1. NaReO4 (#141): MACE-MPA-0 (machine-learned potential) volume 18 Å³ per atom
2. AgNi2Sb (R-3m), at 4.5 GPa: PBEsol density of states within about 0.2 eV of the Fermi level 0.515 states/eV per atom
3. ordered Ba0.5Sr0.5Hf0.5Zr0.5O3 (#131): PW91 (remark: doubtful: it includes the strain energy of another functional's geometry) formation energy -3.3 eV per atom
4. CuInSi2O6 (#15): rSCAN theoretical band gap 1.6 eV
5. Cs2AuCoF6 (#225), on the lattice of Cs2AgCoF6: TPSS magnetic moment 0.3 μB per atom
6. ZrTiNbN3 (#44), -0.8% biaxial strain in the (001) plane: CHGNet 0.3.0 (machine-learned potential) volume 11 Å³ per atom
7. SnGe2Si3N8 (Pm), +2% uniaxial strain along [010], other dimensions held: PBE mean distance to the nearest neighbour 1.800 Å, shortest distance from Sn to its first shell of neighbours 1.983 Å, longest distance from Sn to its first shell of neighbours 2.030 Å
8. EuCO3 (#160): LAK largest spin moment on one atom 6.498 μB
9. tetragonal PbTiO3 (P4mm), +3% uniaxial strain along [100]: GW (G0W0@PBEsol) theoretical band gap 3.8 eV
10. SnGeSb4Se8 (Cm), +1.5% uniaxial strain along [100]: PBE energy relative to the unstrained cell 0.511 meV/atom, uniaxial stress, positive in tension 0.376 GPa
11. AuAlO2 (#123): r2SCAN+D3(BJ) formation energy -1.2 eV per atom
12. BaCo4InO7 (Cmc21): r2SCAN largest spin moment on one atom 2.730 μB
13. LaY (#187), at 4 GPa: LDA change in volume -8.784 %
14. Ba2LaSbO6 (#148), +1% biaxial strain in the (0001) plane: PBE hole mass (harmonic mean over directions) 7.288 m_e, energy relative to the unstrained cell 2.027 meV/atom, mean in-plane stress, positive in tension 1.920 GPa
15. PbTiO2Te (#123): PET-MAD-S 1.6 (machine-learned potential) volume 19 Å³ per atom
16. Cd3HgZn2Te6 (#156): Stillinger-Weber (force field) lowest optical phonon at the zone centre (negative if imaginary) 22.50 cm⁻¹
17. WZrS2Se2 (#6): GFN1-xTB (tight binding) (remark: doubtful: it relaxed to a cell whose proportions differ from the given one's by over 8%; without LO-TO splitting) highest zone-center phonon 365 cm⁻¹
18. TiSSe, 2D form, +2.4% uniaxial strain in its plane, at right angles to a shortest lattice vector: LDA (remark: doubtful) work function 5.8 eV
19. Cu2CoPtAl4 (#65): LDA theoretical band gap 0.0 eV
20. LaSbO4 (#36): SevenNet-l3i5 (machine-learned potential) lowest optical phonon at the zone centre (negative if imaginary) 88.71 cm⁻¹
21. TlTaO4 (#36), +1.6% biaxial strain in the (001) plane, other dimensions held: PBE theoretical band gap 0.7 eV
22. HgZnTe2 (R3m): PET-OMAD-S (machine-learned potential) (remark: without LO-TO splitting) highest zone-center phonon 174 cm⁻¹
23. SrAl2ZrO6 (#123): r2SCAN theoretical smallest direct gap 2.741 eV
24. ordered ZnS0.5Se0.5 (#115), +1.5% biaxial strain in the (110) plane: HSE06@PBE theoretical band gap 2.4 eV
25. HfSi3O8 (C2): PBEsol theoretical band gap 5.2 eV
26. CuAlO2 (#107), at 8 GPa: HSE06 theoretical band gap 0.0 eV
27. ordered Sn0.5Si1.5GeC (#6), +1.5% shear strain between [001] and [010]: PET-OMAD-S (machine-learned potential) energy relative to the unstrained cell 0.095 meV/atom, shear stress 0.396 GPa
28. SrRuO3 (#74): PBE volume 12 Å³ per atom; vs lab value: SrRuO3 (Pnma): volume 12.08 Å³/atom (diffraction)
29. MgSn7O8 (#160): PBEsol (remark: doubtful: the gap is so narrow that the bands may be inverted) electron effective mass 0.55 electron masses
30. CaTi2Pb2 (#129), at 8 GPa: PBE density of states within about 0.2 eV of the Fermi level 1.522 states/eV per atom
31. GaP (#166): PET-MAD-S 1.6 (machine-learned potential) volume 20 Å³ per atom; vs lab value: GaP (F-43m): volume 20.24 Å³/atom (diffraction)
32. GaB5N3Sb3 (#5), at 1.5 GPa: PBE+D3(BJ) hole mass (harmonic mean over directions) 0.184 m_e